First-principles data

Q: What does DFT (r2SCAN) give for a N-on-O substitution (site 2 of 4) in orthorhombic MgCdS2O8 (#38) (6.25% N-doped)?
A: The a is 6.673 Å, the length of lattice vector b is 6.674 Å, the lattice parameter c is 6.261 Å, the average distance from the dopant site to its nearest neighbor is 1.585 Å and the change in average atomic volume is -1.121 %.

Q: What does DFT (PBEsol) give for a S-on-O substitution in O3-NaCrO2 (#166) (on 1 of 14 sublattice sites) (remark: not the ground state)?
A: The a is 3.029 Å, the lattice parameter c is 16.16 Å, the mean dopant–neighbour distance over the 3 closest atoms is 2.273 Å and the change in average atomic volume is 5.087 %.

Q: What does DFT (r2SCAN) give for a P-on-C substitution in hexagonal Re2C (#194) (on 1 of 8 sublattice sites)?
A: The a is 2.876 Å, the lattice parameter c is 9.921 Å, the mean dopant–neighbour distance over the 6 closest atoms is 2.265 Å and the change in average atomic volume is 2.893 %.

Q: What does DFT (r2SCAN) give for a Bi-on-Cd substitution in cubic Na2CdPb (#216) (on 1 of 8 sublattice sites)?
A: The a is 7.434 Å, the mean dopant–neighbour distance over the 8 closest atoms is 3.345 Å and the change in average atomic volume is 2.813 %.

Task: estimate the DFT (PBEsol) result for Nb substituting for Hf (site 3 of 3) in Hf5Al2C3 (R-3m) (6.67% Nb).
Answer: a 3.245 Å, lattice parameter c 50.54 Å, mean dopant–neighbour distance over the 3 closest atoms 2.192 Å and change in average atomic volume -0.910 %

Q: What does DFT (PBEsol) give for a Pb-on-Sc substitution in orthorhombic Sc2InN3 (#71) (on 1 of 10 sublattice sites)?
A: The a is 3.242 Å, the length of lattice vector b is 4.584 Å, the lattice parameter c is 9.637 Å, the mean dopant–neighbour distance over the 6 closest atoms is 2.397 Å and the change in average atomic volume is 2.789 %.

Q: What does DFT (PBEsol) give for SnGe3Si2N8 (Pm)?
A: The a is 7.909 Å, the length of lattice vector b is 3.075 Å and the lattice parameter c is 8.065 Å.

Task: estimate the DFT (PBEsol) result for O substituting for N (next to 6 Hf) in Hf2Zr2N3 (R3m) (1 in 12).
Answer: a 3.187 Å, lattice parameter c 31.54 Å, mean dopant–neighbour distance over the 6 closest atoms 2.289 Å and change in average atomic volume -0.008 %

Q: What does DFT (PBE) give for a B-on-Si substitution (site 4 of 6) in tetragonal GeSi11 (#115) (9.09% B-doped)?
A: The a is 3.779 Å, the lattice parameter c is 16.12 Å, the mean dopant–neighbour distance over the 4 closest atoms is 2.129 Å and the change in average atomic volume is -7.148 %.

Q: What does DFT (PBEsol) give for a Pt-on-Cu substitution in θ-CuGa2 (12.5% Pt-doped, under -0.75% (001) epitaxial strain)?
A: The a is 2.788 Å, the lattice parameter c is 5.833 Å, the mean dopant–neighbour distance over the 12 closest atoms is 2.684 Å and the change in average atomic volume is 0.788 %.

Q: What does PBE+D3(BJ) give for orthorhombic WTe2 (#31)?
A: The a is 3.489 Å, the length of lattice vector b is 6.268 Å, the lattice parameter c is 13.56 Å, the ρ is 9.831 g/cm3, the average nearest-neighbour interatomic distance is 2.747 Å and the avg. interlayer spacing is 6.782 Å.
Measurements on it find a = 3.496, b = 6.282, c = 14.073 Å (orthorhombic Td, earlier experimental lattice parameter, on the paper's own axes) and a density of 9.43 g/cm³ (orthorhombic, 298 K).

Q: What does DFT (PBEsol) give for a Nb-on-Mo substitution in cubic MoO3 (on 1 of 8 sublattice sites)?
A: The a is 3.804 Å, the mean dopant–neighbour distance over the 6 closest atoms is 1.950 Å and the change in average atomic volume is 1.293 %.

Q: What does PBE+D3(BJ) give for a Bi-on-Sn substitution in trigonal HfSnS2Se2 (#156) (on 1 of 4 sublattice sites)?
A: The a is 3.730 Å, the lattice parameter c is 11.90 Å, the mean dopant–neighbour distance over the 6 closest atoms is 2.763 Å and the change in average atomic volume is 1.659 %.

Task: estimate the DFT (PBE) result for monoclinic Ga3Nb3N8 (#6).
Answer: a 8.175 Å, length of lattice vector b 3.344 Å, lattice parameter c 8.232 Å, ρ 4.979 g/cm3, average nearest-neighbour interatomic distance 1.936 Å and β (conventional cell) 117.2 degrees

Q: What does DFT (PBEsol) give for trigonal InGaPSb (#156)?
A: The a is 4.194 Å, the lattice parameter c is 7.061 Å, the ρ is 5.207 g/cm3, the average nearest-neighbour interatomic distance is 2.548 Å and the minimum interatomic distance is 2.501 Å.

Task: estimate the DFT (PBE) result for rhombohedral Zr3Ge3N8 (#146).
Answer: a 10.08 Å and lattice parameter c 6.578 Å

Q: What does DFT (PBE) give for Se substituting for Cl in LaCl3 (P-3) (1 in 18)?
A: The a is 7.691 Å, the lattice parameter c is 4.378 Å, the mean dopant–neighbour distance over the 11 closest atoms is 3.359 Å and the change in average atomic volume is 1.612 %.

Task: estimate the r²SCAN+D3(BJ) result for monoclinic NbMo3S4Se4 (#6).
Answer: a 5.673 Å, length of lattice vector b 3.278 Å and lattice parameter c 12.60 Å

Task: estimate the DFT (r2SCAN) result for AuAgTe4 (P2/c).
Answer: a 9.007 Å, length of lattice vector b 4.604 Å and lattice parameter c 10.24 Å
Experiment gives it b = 4.478 Å (X-ray structure refinement, on the paper's own axes).

Q: What does DFT (PBEsol) give for a Ga-on-Si substitution in CrB-type CaSi (#63) (12.5% Ga-doped)?
A: The a is 4.470 Å, the length of lattice vector b is 10.71 Å, the lattice parameter c is 3.912 Å, the mean dopant–neighbour distance over the 2 closest atoms is 2.485 Å and the change in average atomic volume is 1.423 %.

Q: What does DFT (PBE) give for P substituting for S (next to 1 Pd and 3 Pt) in PdPtS2 (Pmmm) (8.33% P)?
A: The a is 3.531 Å, the length of lattice vector b is 6.175 Å, the lattice parameter c is 10.54 Å, the mean dopant–neighbour distance over the 4 closest atoms is 2.301 Å and the change in average atomic volume is 0.141 %.

Task: estimate the DFT (PBEsol) result for Zn4SeTe3 (Amm2).
Answer: a 4.223 Å, length of lattice vector b 8.438 Å and lattice parameter c 11.91 Å

Q: What does DFT (PBE) give for trigonal SrZn2As2 (#164)?
A: The a is 4.261 Å and the lattice parameter c is 7.308 Å.
Measurements on it find a = 4.223, c = 7.268 Å (powder X-ray diffraction).

Task: estimate the DFT (PBE) result for Al substituting for Si (site 1 of 2) in TiSi2TaC4 (P3m1) (25% Al).
Answer: a 3.269 Å, lattice parameter c 10.76 Å, mean dopant–neighbour distance over the 4 closest atoms 2.007 Å and change in average atomic volume 2.178 %

Task: estimate the DFT (PBEsol) result for monoclinic ZrTiGe2Si2 (#5).
Answer: a 5.013 Å, length of lattice vector b 8.579 Å, lattice parameter c 5.085 Å, ρ 5.941 g/cm3, average nearest-neighbour interatomic distance 2.630 Å and β (conventional cell) 119.5 degrees

Task: estimate the rev-vdW-DF2 result for trigonal Mo4S5SeTe2 (#156).
Answer: a 3.273 Å and lattice parameter c 25.67 Å

Task: estimate the DFT (PBEsol) result for Al substituting for Pb in PbCdTe2 (R-3m) (14.3% Al).
Answer: a 4.365 Å, lattice parameter c 21.23 Å, mean dopant–neighbour distance over the 6 closest atoms 2.896 Å and change in average atomic volume -2.172 %

Q: What does rev-vdW-DF2 give for hexagonal HfReS2Se2 (#187) (ε_biaxial = +2.4%, strain plane (0001) in the ordered-cell basis)?
A: The a is 3.525 Å and the lattice parameter c is 12.26 Å.

Task: estimate the DFT (PBEsol) result for orthorhombic PdPt3Si4 (#38).
Answer: a 3.407 Å, length of lattice vector b 6.760 Å and lattice parameter c 9.902 Å

Q: What does DFT (PBEsol) give for tetragonal BaSrTiHfO6 (#82)?
A: The a is 5.681 Å, the lattice parameter c is 8.071 Å, the ρ is 6.979 g/cm3, the average nearest-neighbour interatomic distance is 2.130 Å and the minimum interatomic distance is 1.967 Å.

Task: estimate the DFT (PBEsol) result for an O-on-N substitution in c-BN (on 1 of 27 sublattice sites).
Answer: a 3.611 Å, mean dopant–neighbour distance over the 4 closest atoms 1.653 Å and change in average atomic volume 0.337 %

Task: estimate the PBE+D3(BJ) result for 2H-LaBr2.
Answer: a 4.078 Å, lattice parameter c 13.70 Å, ρ 5.030 g/cm3, average nearest-neighbour interatomic distance 3.036 Å and avg. interlayer spacing 6.847 Å
In the lab, LaBr2 (P63/mmc) shows a = 4.099, c = 13.9 Å.